rhenium tetraboride (ReB₄) in P6₃/mmc was studied in RPBE, where its unit-cell parameter a equals 2.951 Å and its unit-cell parameter c equals 10.866 Å. Experimentally, it has a = 2.93, c = 10.815 Å (hexagonal, puckered boron layers linked by B2 dumbbells, 300 K, synchrotron powder XRD).

Within MS2, InSb₂S₄Cl in C2/m is found to have a volume of 25 Å³/atom. In experiments on it, the volume is 24.32 Å³/atom (293 K, diffraction).

Within DFT-PBE, chromium gallium carbide (Cr₂GaC) in P6₃/mmc is found to have a compression modulus of 168 GPa. Experimentally, Cr2GaC (P63/mmc) has a bulk modulus of 188 GPa (powder, synchrotron XRD in a diamond anvil cell to 50 GPa).

tetragonal dimolybdenum nitride was studied in vdW-DF3-opt2, where its unit-cell parameter a equals 4.239 Å and its unit-cell parameter c equals 7.974 Å. In the lab, it shows a = 4.21, c = 8.06 Å (tetragonal).